DFT results

compound; space group; system; theory; remark; result; measured
ordered InSb0.25P0.75; P-43m; -; r²SCAN; -; volume 27.9 Å³/atom; -
LuZr3; Pmm2; -; r²SCAN; -; "electron-phonon coupling constant λ 0.373; electrons' mean free path at 300 K 4.889 nm"; -
zinc silver germanide Zn4Ag4Ge; I4/mmm; -; BLYP; doubtful: it includes the strain energy of another functional's geometry; energy of formation 0.12 eV/atom; -
zirconium niobium vanadium nitride Zr2Nb2VN5; P3m1; -; r²SCAN; -; volume 10.9 Å³/atom; -
Li6NCl3; P-3m1; -; r²SCAN; -; mean electron mass 0.47 m_e; -
GaK2O2F; P-3m1; -; r²SCAN; -; lowest optical phonon at the zone centre (negative if imaginary) 93.39 cm⁻¹; -
magnesium monosulfide; Pmmn; on the lattice of MgSe; GGA-PBEsol; -; calculated band gap 2.74 eV; -
HgZnSeTe; R3m; -; SevenNet-l3i5+D3(BJ) (machine-learned potential); -; "shear modulus (Hill average) 13.95 GPa; Young's modulus (Hill average) 38.22 GPa; elastic constant C11 72.14 GPa; elastic constant C12 39.29 GPa; elastic constant C13 34.17 GPa; elastic constant C33 81.22 GPa"; -
ordered Mg0.6Zn0.2Cd0.2; Imm2; -; HSEsol; -; lowest optical phonon at the zone centre (negative if imaginary) 52.27 cm⁻¹; -
Au3Sn6BiSb2; C2/m; -; GGA-PBEsol; -; volume 25.5 Å³/atom; -
CsCl-type iron monoaluminide; -; -; MS-B86bl; -; "density of states within about 0.4 eV of the Fermi level 1.083 states/eV per atom; spin polarisation near the Fermi level -71.73 %; largest spin moment on one atom 0.695 μB"; ordered moment 0 μB (for Fe)
gamma'-MoC; P63/mmc; at 12 GPa; HISS; without LO-TO splitting; top optical phonon 780 cm-1; -
TeSeO6; R-3; -; AM05; -; calculated band gap 1.17 eV; -
Mg6GaAl; P4/mmm; -; mBEEF; -; calculated band gap 0.00 eV; -
tin titanium selenide SnTi2Se6; R-3; -; r2SCAN+D3(BJ); -; volume 23.6 Å³/atom; -
AlB4N5; I-4; -; GGA-PBEsol; -; calculated smallest direct gap 4.498 eV; -